When NbSe2 (R-3m) (on the lattice of NbS2) is calculated with PBE+D3(BJ) (remark: without LO-TO splitting), the highest-frequency Γ mode without LO–TO splitting is 332 cm^-1.
When Al8NiCoRh2Ru4 (Cmmm, orthorhombic) is calculated with DFT (r2SCAN), the density of states within about 0.4 eV of the Fermi energy is 0.394 states/eV per atom.
When HgCdBr2I2 (Pmm2, orthorhombic) is calculated with PBE+D3(BJ)+SOC, the direction-averaged hole mass mh (harmonic mean) is 0.508 m0.
When Bi2Cu2AgNi3 (Pmm2, orthorhombic) (-1.6% uniaxial strain along [010]) is calculated with SevenNet-0 (machine-learned potential) (remark: doubtful: it relaxed to a cell whose proportions differ from the given one's by over 8%), the cell volume per atom is 16.7 A^3/atom.
We ran DFT-PBE on SiO2 (P6222) and found that its E − E(P3221) is 2.23 meV/atom.
When CuCo2O4 (R3m) is calculated with DFT-PBEsol, the a-axis lattice constant is 5.646 Å, the length of lattice vector c is 14.11 Å, the volumetric mass density is 6.278 g/cm3, the average nearest-neighbor distance is 1.888 Å, the distance from copper to the closest atom in its first coordination shell is 1.922 Å and the longest Cu bond length in the first coordination shell is 2.000 Å.
We ran PET-MAD-S 1.6+D3(BJ) (machine-learned potential) on Zn3Mg2S4Se (R3m, rhombohedral) and found that its elastic stiffness constant C44 is 21.75 GPa, its ν_VRH is 0.327, its longitudinal wave speed cL in a polycrystal is 5.341 km/s, its transverse elastic wave velocity in the polycrystal is 2.707 km/s and its Debye characteristic temperature from elastic data is 326.9 K.
When NiPd3Si8 (Pmmm, orthorhombic) is calculated with MACE-MPA-0 (machine-learned potential), the formation energy per atom is -0.22 eV atom⁻¹.
We ran PBE+D3(BJ) on Sn3ZrS4Se4 (P3m1, trigonal) (+2.4% biaxial strain in the (0001) plane) and found that its (0001) out-of-plane strain is -1.813 %.
When Mg2ZrTiO6 (P4mm) is calculated with SevenNet-0 (machine-learned potential), the lowest Γ-point phonon frequency excluding acoustic modes (imaginary reported as negative) is -48.72 cm^-1.
When In2Ca2O5 (Ima2, orthorhombic) is calculated with DFT-PBE, the computed energy band gap is 1.09 eV.
When CdZnS2 (Ima2) (-1.5% biaxial strain in the (100) plane) is calculated with DFT (r2SCAN), the direction-averaged hole mass mh (harmonic mean) is 0.435 m0, the strain-induced change in total energy is 3.804 meV/atom and the average in-plane stress (σxx + σyy)/2 (tensile > 0) is -1.677 GPa.
We ran DFT-PBEsol on Cd3SeTe2 (P-3m1, trigonal) (at 4.5 GPa) and found that its a-axis lattice constant is 4.051 Å, its length of lattice vector c is 10.10 Å, its volumetric mass density is 7.768 g/cm3, its average nearest-neighbor distance is 2.857 Å, its distance from tellurium to the closest atom in its first coordination shell is 2.919 Å and its longest Te bond length in the first coordination shell is 2.936 Å.
When BaBi2Mn2O8 (R-3) is calculated with PBE+U, the largest local magnetic moment (spin contribution) is 3.030 μB.
We ran PET-MAD-S 1.6 (machine-learned potential) on Al2GaN3 (Immm, orthorhombic) and found that its cell volume per atom is 8.6 A^3/atom.
When an ultrathin sheet of SnSSe (+0.8% biaxial strain in its plane) is calculated with DFT-PBEsol, the lowest Γ-point phonon frequency excluding acoustic modes (imaginary reported as negative) is 133.8 cm^-1.
When pyrophanite (TiMnO3) (-1.5% biaxial strain in the (0001) plane) is calculated with rigid-ion Morse (force field), the strain-induced change in total energy is 5.885 meV/atom and the average in-plane stress (σxx + σyy)/2 (tensile > 0) is -5.705 GPa.
We ran DFT-PBEsol on In5Zn (R32, rhombohedral) (+0.5% biaxial strain in the (0001) plane) (remark: doubtful) and found that its strain-induced change in total energy is 0.171 meV/atom.
We ran PET-OMat-S (machine-learned potential) on ordered Ge1.5Si1.5N4 (R3, rhombohedral) and found that its formation energy per atom is -0.54 eV atom⁻¹.
We ran DFT (LDA) on Na2GeO3 (Cmc21, orthorhombic) and found that its cell volume per atom is 13.1 A^3/atom. Experimentally, it has a volume of 13.83 Å³/atom (diffraction).
When IrAl5 (R-3c) (+1.6% biaxial strain in the (0001) plane) is calculated with revPBE, the cell volume per atom is 15.7 A^3/atom.
When InGaAl2Se6 (Cm) is calculated with DFT (r2SCAN) (remark: doubtful: it includes the strain energy of another functional's geometry), the formation energy per atom is -0.75 eV atom⁻¹.
When PbB2GeO6 (R-3, rhombohedral) (-1% biaxial strain in the (0001) plane) is calculated with DFT-PBE, the (0001) out-of-plane strain is 1.257 %.
We ran PET-OMAD-S (machine-learned potential) on wurtzite BN (remark: doubtful: it includes the strain energy of another functional's geometry) and found that its E − E(P63/mmc) is -15.91 meV/atom.
We ran GFN1-xTB (tight binding) on Mo4S3Se4Te (Cm, monoclinic) (-0.8% uniaxial strain along [010]) and found that its computed energy band gap is 0.93 eV.
We ran RPBE on an ultrathin sheet of TaCrTe4 and found that its WF is 4.50 eV.
We ran MACE-MPA-0+D3(BJ) (machine-learned potential) on AlGaIn2O6 (Cm, monoclinic) (+1% biaxial strain in the (100) plane, other dimensions held) and found that its strain-induced change in total energy is 2.209 meV/atom and its average in-plane stress (σxx + σyy)/2 (tensile > 0) is 2.925 GPa.
When AlGaSc2O6 (R3, rhombohedral) is calculated with RPBE, the computed energy band gap is 4.30 eV.
We ran GFN1-xTB (tight binding) on ordered In0.8Al0.2P (R3m, rhombohedral) (+2% uniaxial strain along [0001], other dimensions held) and found that its strain-induced change in total energy is 3.649 meV/atom and its uniaxial stress (+ tensile, − compressive) is 2.277 GPa.
We ran DFT-PBEsol on SnRbCsI6 (F-43m, cubic) and found that its formation energy per atom is -1.10 eV atom⁻¹.
When AlGaInAs3 (P63mc, hexagonal) is calculated with PET-OMat-S (machine-learned potential), the G_VRH is 32.16 GPa, the Hill-averaged Young's modulus is 81.25 GPa, the elastic stiffness constant C11 is 102.6 GPa, the elastic stiffness constant C12 is 39.94 GPa, the elastic stiffness constant C13 is 27.21 GPa and the elastic stiffness constant C33 is 120.8 GPa.
When NiTiZnO4 (Imma, orthorhombic) is calculated with PET-OMat-S (machine-learned potential), the cell volume per atom is 10.9 A^3/atom.